ZrTi2Nb (space group P4/mmm) / r2SCAN (remark: metallic, and in good metals electrons carry most of the heat) / ratio of bulk modulus to shear modulus 3.46 / longitudinal acoustic velocity 4.97 km s⁻¹ / transverse elastic wave velocity vt 2.27 km s⁻¹ / average speed of sound 2.56 km s⁻¹ / ΘD 284 K / minimum lattice thermal conductivity 0.74 W/m-K
Ba2FeNi2N2 (space group Cmce) / r2SCAN / electric field gradient Vzz at Ba -11.0 ×10²¹ V/m² / η of the EFG at Ba 0.95 / absolute value of the nuclear quadrupole coupling constant of barium 62.9 MHz / Ba NQR frequency ν_NQR (highest line) 35.9 MHz / electric field gradient Vzz at Fe -11.3 ×10²¹ V/m² / η of the EFG at Fe 0.30
FeNp (space group Fd-3m) / r2SCAN / ΔEf 0.0 eV atom⁻¹
Lu8Te (space group P-62m) / r2SCAN / cell volume per atom 28 A^3/atom [experimental value: volume = 28.74 Å³/atom (diffraction)]
MoNb2O6 (space group C2/m) / HSE06 / size of the largest magnetic moment inside any molybdenum atomic sphere 1.59 μ_B / size of the largest magnetic moment inside any niobium atomic sphere 0.31 μ_B
Ni2ScZn3 (space group P6/mmm) / r2SCAN / bare plasma frequency ωpl 5.67 eV / root mean square (RMS) electron velocity on the Fermi surface 5.49 ×10⁵ m/s / product of electrical resistivity ρ and carrier mean free path λ 8.96 ×10⁻¹⁶ Ω m² / ωp,min 5.03 eV / maximum plasma frequency 6.76 eV / ρλ along the most favorable axis 6.84 ×10⁻¹⁶ Ω m²
C7H7NO6Sr (space group P-1) / r2SCAN+rVV10 / elastic tensor component C44 29.3 GPa / elastic tensor component C55 15.2 GPa / elastic tensor component C66 11.8 GPa / elastic tensor component C14 3.6 GPa / elastic tensor component C15 1.5 GPa / elastic tensor component C16 -1.1 GPa
PuCo2Si2 (space group I4/mmm) / r2SCAN / bare plasma frequency ωpl 0.75 eV / root mean square (RMS) electron velocity on the Fermi surface 1.14 ×10⁵ m/s / product of electrical resistivity ρ and carrier mean free path λ 115 ×10⁻¹⁶ Ω m² / ωp,min 0.70 eV / maximum plasma frequency 0.84 eV / ρλ along the most favorable axis 110 ×10⁻¹⁶ Ω m²
AuBa2In3Sn4 (space group P-4m2) / r2SCAN / average Bader volume per Ba atom 29.9 Å^3 / average Bader volume per Au atom 30.3 Å^3 / average Bader volume per In atom 27.9 Å^3 / average Bader volume per Sn atom 32.0 Å^3
In3Mg2Rh (space group Pmma) / r2SCAN / interband ε2 at 0.5 eV 50 / interband ε2 at 0.75 eV 36 / interband ε2 at 1 eV 31 / interband ε2 at 1.25 eV 33 / interband ε2 at 1.5 eV 32 / interband ε2 at 2 eV 32
AuCrO4 (space group P21/m) / r2SCAN+U / elastic tensor component C46 -6.5 GPa
I7N2NaPr4 (space group Pna21) / r2SCAN+rVV10 / cell volume per atom 33 A^3/atom
Bi2Ca2Mg (space group Cmc21) / r2SCAN+rVV10 / shortest Mg–Bi bond length 2.85 Å / shortest Ca–Bi bond length 3.20 Å
CuF4Pb (space group I4/mcm) / r2SCAN / shortest Cu–F bond length 1.89 Å / shortest Pb–F bond length 2.54 Å
C12H16O5 (space group P-1) / r2SCAN + spin-orbit coupling / valence-band spin-splitting energy 0.00 meV / valence-band spin-splitting strength αv 0.00 eV Å / spin-splitting energy ΔE (CB) 0.00 meV / SOC-induced spin-splitting parameter α (conduction band) 0.00 eV Å
Cu4MgMn (space group F-43m) / r2SCAN (remark: metallic, and in good metals electrons carry most of the heat) / ratio of bulk modulus to shear modulus 2.32 / longitudinal acoustic velocity 5.16 km s⁻¹ / transverse elastic wave velocity vt 2.70 km s⁻¹ / average speed of sound 3.02 km s⁻¹ / ΘD 377 K / minimum lattice thermal conductivity 1.0 W/m-K
As2LiNbO7 (space group P1) / r2SCAN / shortest As–O bond length 1.67 Å / shortest Nb–O bond length 1.73 Å / shortest Li–O bond length 1.89 Å
NaB6C6N12H30I (space group R-3) / r2SCAN+rVV10 / shear modulus 7.4 GPa / Young's modulus 19.3 GPa / Poisson coefficient 0.30 / density 1.45 g/cm3 / bulk modulus B 15.8 GPa / universal anisotropy factor AU 0.12
GeS4V2 (space group C2/m) / r2SCAN / ΔEf -0.9 eV atom⁻¹
Tl2MgHgCl6 (space group P21/c) / r2SCAN+rVV10 / ΔEf -1.4 eV atom⁻¹
B3H12Lu (space group Fm-3c) / r2SCAN / conduction-band effective mass 0.69 m_e
CuIn4S8Sn (space group R3m) / r2SCAN / DOS(EF) (with SOC) 0.18 per eV per atom
MnCr2TiO6 (space group R3) / r2SCAN+U / conduction-band effective mass 5.70 m_e
Cu2IrNi5 (space group Immm) / r2SCAN / logarithmic volume derivative of the magnetic moment 1.53 / bulk modulus B 218 GPa